LDA run on Ti₆GaAs in P6̄m2 finished: DOS within ~0.2 eV of EF = 0.923 states/eV per atom
PBEsol run on NaCrO₂ in C2/m finished: E_form = -1.96 eV/atom; vs expt.: NaCrO2 (R-3m): formation enthalpy = -208.9 kcal/mol (298 K)
PBEsol run on Pb2TiSnO6 in I4/m (remark: doubtful: it includes the strain energy of another functional's geometry) finished: E_form = -1.90 eV/atom
PBEsol run on ScGa₂AlO₆ in R3̄, R-3 order with 0% unlike pairs (remark: doubtful: it includes the strain energy of another functional's geometry) finished: E_form = -2.65 eV/atom
PBE+U run on Rb2CuNi3F12 in R-3m finished: maximum atom-resolved spin moment = 1.660 μ_B
mBJ run on ZrO₂ in Pnma finished: calculated Eg^dir = 5.275 eV; vs expt.: ZrO2 (monoclinic, P21/c): smallest direct gap = 5.3 eV (electron energy loss spectroscopy)
rev-vdW-DF2 run on Sb4NI in P3m1 finished: E_form = 0.23 eV/atom
PBEsol run on TiVGe₄ in F222, -1.6% biaxial strain in the (001) plane (remark: doubtful) finished: strain energy = 6.253 meV atom⁻¹
LDA run on InAlO3 in Pm-3m finished: DOS within ~0.2 eV of EF = 0.287 states/eV per atom
PBEsol run on K₄PtNi in R3̄m, +1% uniaxial strain along [1-100] finished: magnetization M = 0.00 μB per atom
MACE-MPA-0 (machine-learned potential) run on TaNb2WC2 in P3m1, -2% biaxial strain in the (0001) plane finished: strain energy = 17.70 meV atom⁻¹, average in-plane stress (tensile positive) = -10.86 GPa
LDA run on In₂PSb in Cm, -1.5% biaxial strain in the (001) plane finished: DOS within ~0.2 eV of EF = 0.399 states/eV per atom, strain energy = 3.455 meV atom⁻¹, average in-plane stress (tensile positive) = -1.612 GPa